DFT results

- orthorhombic HoFeO3, at the r2SCAN+U geometry: HSE06 (remark: on the structure from r²SCAN+U, of the electrons alone, at long wavelengths) refractive index (RI) 2.23, optical birefringence 0.0554 [expt.: size of the birefringence = 0.042 (orthorhombic perovskite, at 633 nm)]
- natisite-type Li2TiGeO5: HSEsol volume 10.5 Å³ per atom
- monoclinic CaSnSiO5 (space group C2/c, no. 15): LAK volume 12.4 Å³ per atom [expt.: volume = 12.13 Å³/atom (300 K, diffraction)]
- Cs (space group Im-3m): vdW-DF-cx magnetization M 0.17 μ_B/atom
- hexagonal Mo5Ge3 (space group P6_3/mcm, no. 193): LDA volume 14.7 Å³ per atom
- β-MnS (space group F-43m): r²SCAN (remark: in its own antiferromagnetic order) magnetization M 0.00 μ_B/atom
- huntite-type GdFe3(BO3)4: RPBE polycrystalline shear modulus G 48.4 GPa, orientation-averaged Young's modulus 130 GPa, isotropic Poisson ratio ν 0.347, single-crystal elastic constant C11 267 GPa, single-crystal elastic constant C12 151 GPa, single-crystal elastic constant C13 81.5 GPa
- cubic La3Se4 (space group I-43d, no. 220): HSE06 formation energy from the elements -2.24 eV per atom [expt.: formation enthalpy = -1340 kJ/mol (298 K)]